We ran optB88-vdW on monoclinic InB3N4 (C2/m, no. 12) (lattice fixed to that of GaB3N4) and found that its density of states within about 0.4 eV of the Fermi level is 0.086 states/eV per atom. When trigonal Ga2AlSbAs2 (P3m1, no. 156) is calculated with GGA-PBEsol, the lowest optical phonon at the zone centre (negative if imaginary) is 46.26 cm⁻¹. When rhombohedral LiSbBr4 (R-3m, no. 166) is calculated with PET-MAD-S 1.6+D3(BJ) (machine-learned potential), the shear modulus (Hill average) is 10.68 GPa, the Young's modulus (Hill average) is 28.90 GPa, the elastic constant C11 is 43.14 GPa, the elastic constant C12 is 20.39 GPa, the elastic constant C13 is 29.19 GPa and the elastic constant C33 is 59.98 GPa. We ran PBEsol+D3(BJ) on a two-dimensional (2D) nanosheet of BSb and found that its calculated band gap is 0.32 eV. We ran PET-OMat-S (machine-learned potential) on KS (P-62m) and found that its formation energy is -0.95 eV/atom. Measurements on KS (P-62m) find a formation enthalpy of -432.2 kJ/mol for K2S2, or -1.12 eV/atom (298 K). When rutile CrO2 (+1.5% axial strain along [001] at fixed cross-section) is calculated with GGA-PBEsol, the calculated band gap is 0.00 eV. When monoclinic WMo2 (C2/m, no. 12) (-1% biaxial strain parallel to (001)) is calculated with GGA-PBEsol, the volume is 15.3 Å³/atom. When orthorhombic PAsO4 (Cmcm, no. 63) is calculated with GGA-PBE, the density is 3.720 g/cm³, the mean distance to the nearest neighbour is 1.638 Å, the lattice constant a is 5.389 Å, the lattice constant b is 8.158 Å, the lattice constant c is 6.900 Å and the mean distance from the As site to its 6 nearest neighbours is 2.185 Å. When rhombohedral Zr3N2 (R-3c, no. 167) (shear strain of +3.6% between the [0001] and [1-100] directions) is calculated with PET-OMat-S (machine-learned potential), the energy relative to the unstrained cell is 5.548 meV/atom and the shear stress is 3.372 GPa. We ran GGA-PBE on orthorhombic SnPbGe2 (Pmn21, no. 31) (-3% biaxial strain parallel to (001)) and found that its density of states within about 0.2 eV of the Fermi level is 0.122 states/eV per atom, its energy relative to the unstrained cell is 11.65 meV/atom and its mean in-plane stress, positive in tension is -2.064 GPa. When a sheet of ZrTaSe4 (+3.2% biaxial strain in its plane) is calculated with DFT-LDA, the density of states within about 0.2 eV of the Fermi level is 0.434 states/eV per atom, the energy relative to the unstrained cell is 22.36 meV/atom and the mean in-plane stress, positive in tension is 2.811 N/m. When Ruddlesden-Popper Sr2TiO4 (at 4 gigapascals) is calculated with PET-OMat-S (machine-learned potential), the volume is 13.5 Å³/atom. In the lab, Sr2TiO4 (I4/mmm) at ambient pressure shows a volume of 13.58 Å³/atom (diffraction).